Computed values

Task: estimate the r2SCAN result for orthorhombic C1 Si13 [Imm2].
Answer: lattice constant a 3.734 Å, lattice constant b 26.29 Å, lattice constant c 5.275 Å, density 2.418 g/cm³, mean distance to the nearest neighbour 2.224 Å and shortest distance from Si to its first shell of neighbours 1.931 Å

Q: What does HSE06 give for rhombohedral zinc tin trioxide [R-3c]?
A: The lattice constant a is 5.309 Å, the lattice constant c is 14.07 Å, the density is 6.734 g/cm³ and the mean distance to the nearest neighbour is 1.954 Å.

Q: What does r2SCAN give for Pt2Si3 [P63/mmc] (at 4 GPa)?
A: The lattice constant a is 3.879 Å, the lattice constant c is 11.95 Å, the density is 10.12 g/cm³, the mean distance to the nearest neighbour is 2.446 Å, the shortest distance from Pt to its first shell of neighbours is 2.404 Å and the longest distance from Pt to its first shell of neighbours is 2.694 Å.
When Pt2Si3 (P63/mmc) is measured, a = 3.841, c = 11.924 Å (film, X-ray diffraction).

Q: What does r2SCAN give for L12 Ag3In (ε_[111] = +1.2%, uniaxial)?
A: The lattice constant a is 4.196 Å, the density is 9.857 g/cm³, the mean distance to the nearest neighbour is 2.952 Å, the shortest distance from Ag to its first shell of neighbours is 2.952 Å, the longest distance from Ag to its first shell of neighbours is 2.982 Å and the mean transverse strain is -0.306 %.
Experimentally, unstrained Ag3In (Pm-3m) has a = 4.144 Å (diffraction).